First-principles data

Formula, Space group, experiment, Functional, Formation energy [eV per atom]
Sr7Na, Fm-3m, -, r2SCAN, 0.03
potassium scandium molybdate, P-3m1, -, r2SCAN+rVV10, -2.58
forsterite (Mg2SiO4), Pnma, formation enthalpy = -2174 kJ/mol (298 K), HSE06, -2.93
SbAsSe3, P2_1/c, -, r2SCANh, -0.21
Cu5Mn, C2/m, -, r2SCAN, 0.00
Sr4ZrN4, P-1, -, r2SCAN+rVV10, -1.18
NaB6, Pm-3m, -, r2SCAN, -0.06
SnCoMn2, Imm2, -, r2SCAN, -0.03
ReO3-type calcium hexafluorozirconate, -, -, r2SCAN, -4.13
HfAg3, P4/mmm, -, r2SCAN+D4, 0.06
CrSmB4, Pbam, -, r2SCAN, -0.64
Nb7LaO19, P321, -, r2SCAN+rVV10, -3.05
lutetium nickel borocarbide, I4/mmm, -, r2SCAN, -0.55
Ga10CdO16, R3m, -, r2SCAN, -1.98
SnBeP2, I-42d, -, HSE06+D3, -0.29
Sc7Ge2Te2, Imm2, -, r2SCAN+rVV10, -0.93
orthorhombic zinc tin nitride, Pna2_1, -, r2SCAN, -0.09
DyIr2Si2, P4/nmm, -, r2SCAN, -1.15
ordered CdTe0.8S0.2, Imm2, -, r2SCAN+rVV10, -0.55
MgS2O7, P-1, -, HSE06, -1.73
CaGe(PO4)2, C2/c, -, r2SCAN, -2.52
Ca2LaSbO6, P21/c, -, r2SCAN, -2.85
Co2CaP2, I4/mmm, -, r2SCAN, -0.86
Al4V2Sc, I4/mmm, -, PBEsol, -0.35
CoSr2Si2O7, P-42_1m, -, r2SCAN+U, -3.02
Al3Zr5, I4/mcm, formation enthalpy = -384 kJ/mol (Knudsen effusion), r2SCAN, -0.43
Ta2Te, P4/nmm, -, r2SCAN+rVV10, -0.26
Cr2TlTe4, C2/m, -, r2SCAN+rVV10, -0.39
W6NdS8, R-3, -, r2SCAN+rVV10, -0.86
AuYSi, P6_3/mmc, -, r2SCAN, -0.92
InNaK2Sb2, Cmce, -, r2SCAN+rVV10, -0.62
InAuSe2, Cc, -, r2SCAN, -0.45